Calculated properties

When InI (Cmcm) is measured, the volume is 37.35 Å³/atom (diffraction). Calculations on InI (Cmcm) with MACE-MPA-0 (a learned potential that was trained on PBE), at its own relaxed structure and not DFT's yield a cell volume per atom of 40.1 Å^3/atom.
With revTPSS, we obtain for antifluorite diberyllium carbide a calculated VBM–CBM gap of 0.92 eV.
With HSE06+D3, we obtain for monoclinic dilead trioxide (P21/c) a calculated lowest direct bandgap of 2.31 eV.
Calculations on corundum-type Mg4Ta2O9 (P-3c1) with B3LYP yield a formation energy per atom of -3.14 eV atom⁻¹.
As measured, Cs2TlAgBr6 (Fm-3m) has a band gap of 0.95 eV (double perovskite, direct, parity-forbidden transition). Calculations on cubic Cs2TlAgBr6 (Fm-3m) with LDA yield a calculated VBM–CBM gap of 0.00 eV.
In experiments on CaI2 (P-3m1), a = 4.48, c = 6.96 Å (diffraction). Calculations on trigonal calcium diiodide (P-3m1) with B3LYP (remark: it relaxed far from the starting structure) yield a unit-cell edge length a of 4.627 Å and a c of 10.992 Å.
Measurements on SrCrO4 (P21/c) find a = 7.065, b = 7.376, c = 6.741 Å (monazite-type, P21/n setting, powder XRD, on the paper's own axes). With r2SCAN, we obtain for monazite-type strontium chromate(VI) a unit-cell edge length a of 6.734 Å, a lattice constant b of 7.392 Å, a c of 8.595 Å and a β of 126.57 degrees.
Calculations on tetragonal Rh2VSn (I4/mmm) with vdW-DF3-opt2 yield a V spin moment of 1.06 μB.